1. cubic Cd₃Al₂Sn₃As₈ [I4̄3m]: DFT-HSE06 computed minimum direct energy gap 0.42 eV
2. Ca5Bi2I4 [P2/m]: r²SCAN+rVV10 computed minimum direct energy gap 0.90 eV
3. rhombohedral BaTh(BO₃)₂ [R3̄]: DFT-PBEsol computed minimum direct energy gap 4.50 eV
4. LaZnAsO [R-3m]: DFT-HSE06 computed minimum direct energy gap 1.71 eV, computed band gap including spin-orbit coupling 1.60 eV; vs measured: LaZnAsO (tetragonal ZrCuSiAs-type, P4/nmm): band gap 1.5 eV (quoted from earlier work)
5. tetragonal ordered Hg₀.₇₅Zn₀.₂₅Te [I4̄2m]: DFT-HSE06 computed minimum direct energy gap 0.47 eV, computed band gap including spin-orbit coupling 0.16 eV
6. Ge2Si [Cmcm]: DFT-HSE06 computed minimum direct energy gap 0.81 eV, computed band gap including spin-orbit coupling 0.65 eV
7. Cs2K3Li3BaMgNi2As4S4 [P-1]: r²SCANh computed minimum direct energy gap 1.40 eV, computed band gap including spin-orbit coupling 1.32 eV, density 3.66 g/cm3, formation energy with respect to competing phases 36 meV per atom
8. orthorhombic K₄O(SO₄) [Cmc2₁]: DFT-HSE06 computed minimum direct energy gap 2.99 eV
9. tetragonal YScRh₂Te₂ [I4̄2d]: DFT-HSE06 computed minimum direct energy gap 1.02 eV, computed band gap including spin-orbit coupling 0.93 eV
10. monoclinic La₂ZnHfO₆ [P2₁/c]: DFT-HSE06 computed minimum direct energy gap 5.84 eV, computed band gap including spin-orbit coupling 5.82 eV, density 7.72 g/cm3, formation energy with respect to competing phases 46 meV per atom
11. cubic Cd₄SiS₄Cl₄ [F4̄3m]: DFT-HSE06 computed minimum direct energy gap 2.09 eV, computed band gap including spin-orbit coupling 2.07 eV
12. MgTe [F-43m]: HSE06+D3 computed minimum direct energy gap 3.52 eV, computed band gap including spin-orbit coupling 3.20 eV, density 3.93 g/cm3, formation energy with respect to competing phases 68 meV per atom; vs measured: band gap 3.6 eV, band gap 3.5 eV (quoted in the Experimental column of Table 1); MgTe (wurtzite, P63mc): density 3.85 g/cm³
13. orthorhombic Ga₅As₃S₃ [Pna2₁]: DFT-HSE06 computed minimum direct energy gap 2.34 eV, computed band gap including spin-orbit coupling 2.29 eV
14. orthorhombic Ti₆CCl₁₄ [Cmce]: r²SCAN+U computed minimum direct energy gap 1.21 eV
15. Ge2Si11 [Pnma]: DFT-HSE06 computed minimum direct energy gap 1.26 eV, computed band gap including spin-orbit coupling 1.25 eV, density 2.80 g/cm3, formation energy with respect to competing phases 24 meV per atom
16. monoclinic CsAlSe₂ [C2/c]: DFT-HSE06 computed minimum direct energy gap 3.50 eV, computed band gap including spin-orbit coupling 3.49 eV